Calculated properties

We ran HSE06 on TlHgAsS3 (Cmce) and found that its theoretical largest energy gap near the Fermi level is 2.134 eV and its theoretical energy gap between occupied and unoccupied states is 2.134 eV.
We ran PBEsol on the (100) facet of Mg-Ni-In compound MgNi6In5 (C2/m) (6.5 Å thin film) and found that its N(E) within ~0.2 eV of E_F is 0.589 states/eV per atom.
We ran HSE06 on a substitutional chlorine impurity at the oxygen site in barium lanthanum ruthenium oxide Ba2LaRuO6 (R-3) (1/18 substitution) (remark: not the ground state; doubtful: it includes the strain energy of another functional's geometry) and found that its substitution energy E_sub is 1.4 eV.
When the (11-20) facet of ordered BaS0.25Se0.75 (R-3m) (9.2 Å thin film) is calculated with PET-MAD-S 1.6 (machine-learned potential), the surface energy per unit area is 0.7 J m⁻².
We ran r²SCAN+rVV10 on the manganese cobalt oxide Mn2CoO6 (C2/m) (remark: not the ground state) and found that its maximum local spin moment is 2.686 μB.
We ran r²SCAN+D4 on a neutral missing cadmium atom (site 7 of 7) in Cd7HgS7Se (R3m) (vs. pure elements, 48 atoms/cell) (remark: doubtful: it includes the strain energy of another functional's geometry) and found that its defect formation enthalpy ΔH_f is 4.6 eV.
We ran B3LYP on C substituting for O in SrRu2O6 (P-31m) (16.7% C) (remark: doubtful: the moment doesn't fit the electron count, so bands are partly filled on this k-mesh) and found that its theoretical largest energy gap near the Fermi level is 0.329 eV, its theoretical energy gap between occupied and unoccupied states is 0.000 eV, its net spin magnetic moment per cell is 0.667 μB and its maximum local spin moment is 0.275 μB. Experimentally, undoped SrRu2O6 (P-31m) has a band gap of 0.4 eV (single crystal, 10 K, Ru L3 RIXS).
When a substitutional lithium impurity at the aluminum site in D0c Pt3Al (1/8 substitution) is calculated with OFR2 (remark: doubtful: the cell's symmetry or starting geometry may have kept it from a lower structure), the N(E) within ~0.4 eV of E_F is 0.630 states/eV per atom.
When the Co-Ni-Pd compound Co2NiPd5 (P2/m) is calculated with mBEEF, the net magnetic moment μ is 0.8 μB/atom.
We ran r²SCAN+rVV10 on a neutral Y vacancy in Y2MnNiO6 (C2/m) (40-atom cell) and found that its theoretical largest energy gap near the Fermi level is 0.542 eV and its theoretical energy gap between occupied and unoccupied states is 0.000 eV. As measured, Y2MnNiO6 (P21/c) has an optical gap of 1.68 eV (assuming direct allowed transitions, at an unstated temperature, from a Tauc plot of absorption, on a polycrystal with some impurity phases).
We ran PBEsol+DMFT on cubic perovskite BaNbO3 (Pm-3m) and found that its max. long-lived d moment (PM state) is 0.205 μB and its largest instantaneous d-shell moment m_inst is 1.489 μB.
When the (110) surface of HfZrBi (I4mm) (7.9 Å film) is calculated with PBEsol, the surface energy per unit area is 1.3 J m⁻².
We ran LDA on the potassium lithium aluminum phosphide K2LiAlP2 (Ibam) and found that its formation energy from the elements is -0.7 eV/atom.
When a substitutional lithium impurity at the magnesium site in Mg-Au-Ag compound Mg2AuAg (Fm-3m) (1/16 substitution) is calculated with PBEsol, the N(E) within ~0.4 eV of E_F is 0.270 states/eV per atom.
We ran r²SCAN+D3(BJ) on the titanium tin platinum sulfide TiSnPtS6 (R3) and found that its directional harmonic mean hole mass ⟨1/m_h*⟩⁻¹ is 1.039 m0.
We ran rVV10 on a neutral missing selenium atom (site 1 of 4) in Mn3Se4Te2 (P3m1) (vs. pure elements, 36 atoms/cell) and found that its defect formation enthalpy ΔH_f is 1.4 eV.
We ran HSE06 on the (110) facet of rubidium scandium oxide RbScO2 (I-42d) (10.5 Å thin film) and found that its E_vac − E_VBM is 5.2 eV.
We ran WC on the Ni-Fe-Cu compound Ni3Fe4Cu (Cmmm) (remark: doubtful: it includes the strain energy of another functional's geometry) and found that its formation energy from the elements is 0.0 eV/atom.
When the (101) facet of Y-Ag-Zn compound Y3AgZn2 (P4/mmm) (13.4 Å thin film) is calculated with r2SCAN, the surface energy per unit area is 1.4 J m⁻².
We ran HSE06 on a substitutional chlorine impurity at the oxygen site in strontium cobalt niobium oxide Sr2CoNbO6 (Fm-3m) (1/24 substitution) (remark: doubtful: it includes the strain energy of another functional's geometry) and found that its substitution energy E_sub is 2.5 eV.
We ran PBEsol on the (11-20) facet of titanium platinum nickel silicide Ti3Pt2NiSi3 (P3m1) (4.1 Å thin film) and found that its electron work function is 4.1 eV.
We ran MACE-MPA-0+D3(BJ) (machine-learned potential) on a substitutional phosphorus impurity at the sulfur site (4-fold site) in magnesium vanadium sulfide MgV4S8 (F-43m) (1/32 substitution) and found that its substitution energy E_sub is 1.5 eV.
We ran MS-PBEl on the (10-10) surface of MgCu2 (P63/mmc) (12.8 Å film) and found that its N(E) within ~0.2 eV of E_F is 0.370 states/eV per atom.
When a neutral O vacancy in Ti5Ge3O (P63/mcm) (36-atom cell) is calculated with r2SCAN, the average outward movement of the atoms coordinating the defect site is 0.034 Å and the displacement d_max of the most displaced host atom is 0.079 Å.